DFT (PBEsol) run on zinc-blende lithium bromide finished: Hill shear modulus = 6.16 GPa, Young's modulus (Voigt–Reuss–Hill average) = 16.84 GPa, energy difference ΔE vs. the rock salt (B1) structure = 18.49 meV atom⁻¹, ν_H = 0.367, isotropic aggregate V_P = 3.151 km/s [expt.: LiBr (Fm-3m): longitudinal speed of sound = 3.621 km/s (isotropic speed); LiBr (NaCl structure, Fm-3m): shear modulus = 15.02 GPa (polycrystal, 298 K, Voigt-Reuss-Hill average of single-crystal constants, from single-crystal elastic constants), Young's modulus = 37.67 GPa (polycrystal, 298 K, Voigt-Reuss-Hill average of single-crystal constants, from single-crystal elastic constants); LiBr (rock salt, Fm-3m): Poisson's ratio = 0.259 (300 K, Hill average of single-crystal elastic constants, ultrasonic pulse)]
WC run on Na3ScF2Cl4 (I4/mmm, tetragonal) finished: calculated minimum direct band gap = 4.417 eV
PET-OMat-S (machine-learned potential) run on In4GaPAs4 (R3m), -2.4% uniaxial strain along [0001] finished: E_strained − E_unstrained = 4.479 meV atom⁻¹, σ (uniaxial, tension positive) = -2.161 GPa
DFT (r2SCAN) run on Sr2TiSnO6 (P4/mmm), at 4 GPa finished: volumetric change = -2.135 %
rSCAN run on InCuO (Cmme, orthorhombic) (remark: doubtful: it includes the strain energy of another functional's geometry) finished: E_form = -0.55 eV per atom
EAM (force field) run on Cu3Al (P4/mmm, tetragonal), -4.5% [001] uniaxial strain, lateral dimensions fixed (remark: without LO-TO splitting) finished: top zone-centre optical mode = 330 cm-1
r2SCAN+rVV10 run on ScInSi2O7 (C2, monoclinic) finished: direction-averaged hole mass m_h (harmonic mean) = 2.280 mₑ
DFT (r2SCAN) run on Fe7CoCr4O16 (P-4m2, tetragonal) finished: magnetization M = 0.53 Bohr magnetons per atom
DFT (PBE) run on KCo2Hg9 (P6/mmm, hexagonal), uniaxial strain ∥ [1-100]: -2% finished: cell parameter a = 8.983 Å, c = 4.246 Å, crystallographic density D_x = 10.81 g/cc, average nearest-neighbor distance ⟨d_NN⟩ = 2.867 Å, shortest bond length from Co to its first coordination sphere = 2.610 Å, longest Co–neighbour distance in the first coordination sphere = 2.945 Å
PET-MAD-S 1.6 (machine-learned potential) run on ZnSiSb2 (P3m1, trigonal) finished: E_form = 0.04 eV per atom
PET-OMat-S (machine-learned potential) run on Fe3Ni3Cd2C2 (P4mm, tetragonal) (remark: without LO-TO splitting) finished: top zone-centre optical mode = 610 cm-1
PET-OMat-S (machine-learned potential) run on NiAgSe2S2 (P2/m, monoclinic) finished: E_form = -0.12 eV per atom